First-principles data

| Compound | Space group | Method | Result | measured |
|---|---|---|---|---|
| LuTi₃H₈ (lutetium titanium hydride) | Pm3̄m, #221 | PET-OMAD-S (machine-learned potential) | bulk modulus 100 GPa | - |
| LiBeSb | P4/nmm | DFT-PBEsol | volume 17.6 Å³/atom | LiBeSb (P63mc): volume 16.78 Å³/atom (diffraction) |
| ordered Ta₀.₅Nb₀.₅C | P6̄m2, #187 | DFT-PBEsol | energy of formation -0.23 eV/atom | - |
| AgCuIn₂ intermetallic | P3̄m1, #164 | PET-OMat-S (machine-learned potential) | lowest optical phonon at the zone centre (negative if imaginary) 87.81 cm⁻¹ | - |